Calculations on a neutral oxygen vacancy (next to 1 P) in NbPO5 in P4/nmm, tetragonal (28 atoms/cell) with HSE06@PBE yield a computed maximum gap around the Fermi energy of 4.052 eV and a computed energy separation between the highest filled and lowest empty states of 4.052 eV.
With PBEsol, we obtain for the (100) face of RhLaSi3 in I4mm, tetragonal (6.4 Å thick film) a ⟨dNN⟩ of 2.511 angstrom, a z_max − z_min of the slab's atomic positions of 4.354 angstrom and a minimum interatomic distance of 2.298 angstrom.
Calculations on Pd6SiGe2 in P-6, hexagonal with revPBE (remark: doubtful: it includes the strain energy of another functional's geometry) yield a ΔH_mix relative to Pd2Ge (P-62m) and Pd2Si (P-62m) of 5.366 meV/atom.
Calculations on a neutral silicon vacancy (next to 6 Ni, 1 Pd and 2 Ru) in Ni3PdRu4Si4 in Pm, monoclinic (24 atoms/cell) with PBEsol yield a D(E) averaged from about 0.4 eV below to about 0.4 eV above EF of 0.872 states/eV per atom.
With PBE, we obtain for ordered Al0.5Ga0.5Sb in P-4m2, tetragonal a cell volume per atom of 30.0 Å³ per atom.
With PBE, we obtain for substitutional nitrogen on the oxygen site in MgO (sublattice concentration 1/27) a net μ_spin per cell of 0.999 μ_B and a maximum atom-resolved spin moment of 0.443 μ_B.
Calculations on ordered ScAl0.5Ga0.5O3 in Cm, monoclinic with B3LYP yield a computed bandgap of 6.07 eV.
With PBE, we obtain for the (100) face of ordered Sn0.5Si0.5O2 in C2, monoclinic (5.0 Å thick film) a surface energy σ of 1.21 J m⁻².
With revPBE+D3(BJ), we obtain for In2PN in P-4m2, tetragonal a computed bandgap of 0.00 eV.
With PBEsol, we obtain for SnAg3 in Pmmn, orthorhombic a cell parameter a of 4.784 angstrom, a b-axis lattice constant of 5.921 angstrom, a c-axis length of 5.122 angstrom, a volumetric mass density of 10.12 g/cm3, a ⟨dNN⟩ of 2.918 angstrom and a minimum interatomic distance of 2.912 angstrom. As measured, it has a = 4.78, b = 5.968, c = 5.184 Å (diffraction, on the paper's own axes) and a density of 9.93 g/cm³ (Cu3Ti type (oP8)).
Calculations on ordered In0.5Al0.5P0.5Sb0.5 in R3m, rhombohedral with HSE06@PBE yield a computed minimum direct energy gap of 0.728 eV.
Calculations on MnP-type PdGe in Pnma, orthorhombic with AM05 (remark: doubtful: it includes the strain energy of another functional's geometry) yield a formation energy per atom of -0.52 eV per atom.
With HSE06@PBE, we obtain for GeHfO4 in P21/m a computed minimum direct energy gap of 5.899 eV.
Calculations on the (110) face of MoWTa in I4mm, tetragonal (9.0 Å thick film) with MACE-MPA-0 (machine-learned potential) yield a surface energy σ of 2.95 J m⁻².
With r2SCAN, we obtain for substitutional tin on the phosphorus site in β-CrPO4 (25% Sn doping) (remark: not the ground state) a net μ_spin per cell of 11 μ_B and a maximum atom-resolved spin moment of 2.835 μ_B.
With PBEsol, we obtain for a neutral niobium vacancy (site 1 of 2) in ordered Hf0.5Ti0.5NbSi2 in R3m, rhombohedral (32 atoms/cell) a D(E) averaged from about 0.4 eV below to about 0.4 eV above EF of 0.531 states/eV per atom.
With PBEsol, we obtain for a (10-10)-oriented slab of NbTa2P3 (approximately 10 Å in thickness, {11-20}-oriented in the parent hexagonal frame, zirconium in place of the outermost tantalum) a ⟨dNN⟩ of 2.527 angstrom, a thickness excluding van der Waals radii of 8.430 angstrom and a substituent–host nearest-neighbor distance in the film of 2.552 angstrom.
With vdW-DF, we obtain for substitutional zinc on the indium site (site 2 of 5) in AlIn5As6 in P1, triclinic (sublattice concentration 1/10) (remark: doubtful: it includes the strain energy of another functional's geometry) an energy of substitution of 0.50 eV.
Calculations on Cl substituting for O (3-fold site) in SrAg4PbO4 in C2 (1 in 12) with PBE yield a computed maximum gap around the Fermi energy of 1.484 eV and a computed energy separation between the highest filled and lowest empty states of 0.000 eV.
Calculations on substitutional carbon on the germanium site (site 4 of 6) in Ge6STe5 in P1, triclinic (sublattice concentration 1/12) with PBEsol yield an energy of substitution of 4.06 eV.
With RPBE, we obtain for ordered Ge0.5Si0.5O2 in P21/c, monoclinic (remark: doubtful: it includes the strain energy of another functional's geometry) a formation energy per atom of -1.88 eV per atom.
With PBEsol, we obtain for ordered Hf0.5Ti0.5O2 in P21/m, monoclinic a cell parameter a of 5.619 angstrom, a b-axis lattice constant of 3.347 angstrom and a c-axis length of 7.189 angstrom.
Calculations on a sheet of BiSbTe3 in R3m (3 layers) with LDA yield an IP of 5.02 eV.
With rVV10, we obtain for the (11-20) face of NaGeN in P63mc, hexagonal (9.3 Å thick film) (remark: doubtful: it includes the strain energy of another functional's geometry) a surface energy σ of 0.80 J m⁻².
With r2SCAN, we obtain for Li2ClF in P4/mmm, tetragonal a formation energy per atom of -2.43 eV per atom.
Calculations on CuPt-ordered In0.5Ga0.5Sb in R3m, rhombohedral with PET-MAD-S 1.6 (machine-learned potential) yield a cell volume per atom of 32.0 Å³ per atom.
Calculations on cadmoselite (CdSe) with LDA (remark: doubtful: it includes the strain energy of another functional's geometry) yield a formation energy per atom of -0.53 eV per atom. When it is measured, the formation enthalpy is -32.6 kcal/mol (300 K).
With PBE, we obtain for the (110) face of KCl (6.8 Å thick film) a ⟨dNN⟩ of 3.126 angstrom, a z_max − z_min of the slab's atomic positions of 4.412 angstrom and a minimum interatomic distance of 3.103 angstrom.
With MACE-MPA-0 (machine-learned potential), we obtain for a neutral interstitial hydrogen atom in ordered Ga0.8Al0.2Sb in Cm, monoclinic (pure-element reservoirs, 30-atom supercell) a formation energy of 0.88 eV.
Calculations on HfZrSe2Te2 in P2/m with PBE+D3(BJ) (remark: without LO-TO splitting) yield a highest phonon wavenumber at q = 0 (without LO–TO splitting) of 223 1/cm.
Calculations on a neutral platinum vacancy in NiPtSi in I-4m2, tetragonal (24 atoms/cell) with PBE yield a D(E) averaged from about 0.4 eV below to about 0.4 eV above EF of 0.467 states/eV per atom.
Calculations on substitutional phosphorus on the arsenic site in chalcopyrite ZnGeAs2 (sublattice concentration 1/16) with LDA (remark: doubtful: it includes the strain energy of another functional's geometry) yield an energy of substitution of -0.15 eV.